Simulation summary

According to DFT (r2SCAN), monoclinic Ga<sub>2</sub>Se<sub>3</sub> (uniaxial strain ε = +2% along [001]) has a unit-cell parameter a of 6.744 Å, a cell length b of 11.73 Å, a lattice parameter c of 6.824 Å, a theoretical density of 4.918 g/cm^3, a nearest-neighbor distance averaged over all atoms of 2.389 Å and a shortest Se nearest-neighbour distance of 2.338 Å. In the lab, Ga2Se3 (Cc) shows a = 6.661, b = 11.652, c = 6.649 Å (X-ray powder diffraction, on the paper's own axes).

At the PET-OMat-S (machine-learned potential) level, orthorhombic magnesium rhenium sulfide (MgReS<sub>4</sub>) in Cmmm (remark: without LO-TO splitting) shows a maximum zone-center phonon frequency (no LO-TO splitting) of 405 1/cm.

At the DFT (PBEsol) level, trigonal intermetallic La<sub>2</sub>Ag<sub>2</sub>ZnCd in P-3m1 (remark: without LO-TO splitting) shows a maximum zone-center phonon frequency (no LO-TO splitting) of 158 1/cm.

At the rVV10 level, orthorhombic CH<sub>4</sub>N<sub>2</sub>Se in Pmc2<sub>1</sub> (+3.6% [100]/[001] shear strain) shows a calculated energy band gap of 2.60 eV.

At the rVV10 level, trigonal HgGeTe in P3m1 shows a bulk elastic modulus of 22 GPa.

At the hybrid DFT (HSE06) level, tetragonal intermetallic Ti<sub>2</sub>Cu<sub>3</sub> in I4/mmm (-0.5% isotropic strain within the (001) plane) shows a calculated energy band gap of 0.00 eV.

At the r²SCAN+D3(BJ) level, monoclinic Ba<sub>2</sub>Ag<sub>2</sub>S<sub>2</sub>Se in C2/m (remark: doubtful: it includes the strain energy of another functional's geometry) shows an enthalpy of formation of -1.43 eV/atom.

At the hybrid DFT (HSE06) level, tetragonal intermetallic W<sub>3</sub>Mo<sub>4</sub> in I4/mmm shows an enthalpy of formation of 0.00 eV/atom.

At the MVS level, trigonal HfZr<sub>3</sub>STe<sub>7</sub> in P3m1 (+1.6% isotropic strain within the (0001) plane) shows a DOS near E<sub>F</sub> (about ±0.4 eV) of 0.152 states/eV per atom.

According to DFT (PBEsol), trigonal CsKTeF<sub>6</sub> in P312 (+1.2% [0001]/[11-20] shear strain) has a strong optical absorption onset E<sub>onset</sub> at 10 μm⁻¹ of 4.300 eV, a reflectivity at 589 nm of 5.591 %, a RI at 589 nm of 1.619, an absorption index k at 589 nm of 0.000, a RI at 193 nm of 1.637 and an absorption index k at 193 nm of 0.001.

At the DFT (r2SCAN) level, hexagonal Mg<sub>2</sub>Ni (+2.25% [11-20]/[1-100] shear strain) shows a nearest-neighbor distance averaged over all atoms of 2.613 Å, a shortest Mg nearest-neighbour distance of 2.621 Å and a maximum first-shell bond length around magnesium of 3.387 Å.

According to HISS, CoPtSi2 in Pmc21 has an elastic-constant Debye temperature T<sub>D</sub> of 516.5 K.

According to evGW@r²SCAN, RbHg2AlTe4 in I222 has a calculated minimum direct energy gap of 2.635 eV.

According to MACE-MPA-0+D3(BJ) (machine-learned potential), LiLaTe2 in R-3m has an enthalpy of formation of -1.37 eV/atom.

At the hybrid DFT (HSE06) level, orthorhombic intermetallic CoPt<sub>3</sub>Ni<sub>3</sub> in Imm2 (lattice parameters set to CoAu<sub>3</sub>Ni<sub>3</sub> values) shows a net spin moment of 0.86 μB/atom.

At the DFT (PBEsol) level, CdHfN2 in I41/amd shows an enthalpy of formation of -0.80 eV/atom.

According to DFT (PBEsol), Cd3Dy in I4/mmm (-2.4% uniaxial strain along [110]) has a ⟨ε<sub>⊥</sub>⟩ of 1.029 %.

At the SevenNet-0 (machine-learned potential) level, Na2LaYS4 in P2/m (remark: without LO-TO splitting) shows a maximum zone-center phonon frequency (no LO-TO splitting) of 261 1/cm.

According to hybrid DFT (HSE06), monoclinic Na<sub>2</sub>VS<sub>2</sub>F in C2/m (+2.25% [010]/[100] shear strain) has a net spin moment of 0.00 μB/atom.

At the DFT (r2SCAN) level, monoclinic intermetallic CoPb<sub>2</sub> in C2/m (remark: doubtful; without LO-TO splitting) shows a maximum zone-center phonon frequency (no LO-TO splitting) of 221 1/cm.

At the rev-vdW-DF2 level, monoclinic lutetium scandium aluminum oxide (Lu<sub>2</sub>ScAlO<sub>6</sub>) in C2/m (remark: doubtful: it includes the strain energy of another functional's geometry) shows an enthalpy of formation of -3.57 eV/atom.

At the SevenNet-0 (machine-learned potential) level, orthorhombic cesium sodium tantalum oxide (CsNaTa<sub>2</sub>O<sub>6</sub>) in Amm2 shows a volume of 13.6 Å3/atom.

At the PET-OMat-S (machine-learned potential) level, monoclinic chromium tantalum niobium germanide (CrTa<sub>4</sub>NbGe<sub>6</sub>) in P2/m shows a lowest q = 0 optical phonon frequency ν<sub>opt</sub> (minus sign if imaginary) of -70.83 1/cm.

At the MACE-MPA-0 (machine-learned potential) level, tetragonal intermetallic VMo<sub>5</sub>Sn<sub>2</sub> in P-4m2 (remark: without LO-TO splitting) shows a maximum zone-center phonon frequency (no LO-TO splitting) of 229 1/cm.